r2SCAN+U+rVV10 gives CsLiFeCl4 in P-1, triclinic a mean electron effective mass of 23.00 electron masses. r2SCAN+U gives V2MoSiO6 in P1, triclinic an electrons per atom (filled shells, V 3d) of 3.3, a band centre from the valence band top (filled shells, V 3d) of -2.17 eV, an electrons per atom (filled shells, Mo 4d) of 4.2, a band centre from the valence band top (filled shells, Mo 4d) of -4.00 eV, an electrons per atom (filled shells, Si 3p) of 0.8 and a band centre from the valence band top (filled shells, Si 3p) of -7.71 eV. r2SCAN+U predicts that Y3Fe2Ga3O12 garnet has a distance to the next valence band of its spin of 0.00 eV. r2SCAN gives La8Pt5Au in I-4, tetragonal a calculated band gap with spin-orbit coupling of 0.00 eV. r2SCAN predicts that CaPb3Zr4O12 in P1 has a mean Bader basin volume (Ca) of 12.7 Å³, a mean Bader basin volume (Pb) of 20.6 Å³, a mean Bader basin volume (Zr) of 10.1 Å³ and a mean Bader basin volume (O) of 14.0 Å³. r2SCAN+U+rVV10 gives CsCuCo2Cl8 in R-3, rhombohedral an electron mass (in the ab plane) of 3.4 m_e and an electron mass (along c) of 14 m_e. HSE06 predicts that CaMgSe2 in P4/mmm, tetragonal has a calculated least direct gap of 2.29 eV, a calculated band gap with spin-orbit coupling of 2.00 eV and a calculated least direct gap with spin-orbit coupling of 2.14 eV. r2SCAN+rVV10 predicts that UOBr4 in I4/m, tetragonal has a field gradient Vzz (Br) of 12.8 ×10²¹ V/m², a field gradient's asymmetry (Br) of 0.19, a quadrupole coupling size (Br) of 95.3 MHz and a highest NQR line (Br) of 47.9 MHz. HSE06 gives Rb3NaMn2Br8 in P-3m1 a calculated least direct gap of 4.72 eV. r2SCAN predicts that Rb2KCoH6 in Fm-3m, cubic has a mean electron effective mass of 0.88 electron masses. r2SCAN gives KNaRe2O8 in C2/m a volume of 16.6 Å³ per atom. r2SCAN predicts that Fr2RbAgF6 in Fm-3m, cubic has a net magnetic moment of 0.00 μB per atom. r2SCAN+rVV10 gives C15H11NO4 in P-1 an elastic constant (C44) of 8.8 GPa, an elastic constant (C55) of 5.1 GPa, an elastic constant (C66) of 7.6 GPa, an elastic constant (C14) of -0.5 GPa, an elastic constant (C15) of 0.4 GPa and an elastic constant (C16) of -2.5 GPa. r2SCAN gives CaPd2Ge2 in I4/mmm, tetragonal a reflectance (450 nm) of 35 %, a reflectance (550 nm) of 54 %, a reflectance (633 nm) of 57 % and a reflectance (650 nm) of 57 %. r2SCAN predicts that Nb6GaSb in Pm-3, cubic has a reflectance (450 nm) of 56 %, a reflectance (550 nm) of 55 %, a reflectance (633 nm) of 57 % and a reflectance (650 nm) of 57 %. r2SCAN+rVV10 gives C12H16Cl2O2 in P21/c, monoclinic a mean Bader charge (C) of 0.18 e, a mean Bader charge (H) of 0.06 e, a mean Bader charge (O) of -1.17 e and a mean Bader charge (Cl) of -0.34 e. r2SCAN predicts that Ni6Cu5Ga in Immm, orthorhombic has a nearest neighbours (Ni–Cu) of 2.45 Å and a nearest neighbours (Ni–Ga) of 2.46 Å. r2SCAN+rVV10 gives KBeInI4 in P21/m, monoclinic a calculated band gap of 3.27 eV. r2SCAN+rVV10 predicts that Ba6As2ON in P21/c, monoclinic has a mean Bader basin volume (Ba) of 28.9 Å³, a mean Bader basin volume (As) of 46.3 Å³, a mean Bader basin volume (O) of 16.4 Å³ and a mean Bader basin volume (N) of 18.7 Å³. HSE06 predicts that 4H-PbI2 has a calculated band gap of 2.94 eV. In the lab, PbI2 (P63mc) shows an optical gap of 2.55 eV (nanostructure, 4 nm, 4 K, exciton photoluminescence peak wavelength). r2SCAN predicts that CaAuInAl in Cmc21, orthorhombic has a nearest neighbours (Au–Al) of 2.70 Å, a nearest neighbours (Au–In) of 2.79 Å and a nearest neighbours (Ca–Au) of 3.04 Å. r2SCAN+rVV10 gives Ag2MnSiSe4 in Pmn21, orthorhombic a hole mass (along a) of 0.46 m_e, a hole mass (along b) of 2.8 m_e and a hole mass (along c) of 2.8 m_e. r2SCAN gives La3Ir2Zn3 in Cmcm, orthorhombic a states at the Fermi level of 0.70 per eV per atom. r2SCAN + spin-orbit coupling predicts that LiYMgCl6 in P-31c, trigonal has a valence spin splitting of 0.00 meV, a valence spin splitting coefficient α of 0.00 eV Å, a conduction spin splitting of 0.00 meV and a conduction spin splitting coefficient α of 0.00 eV Å.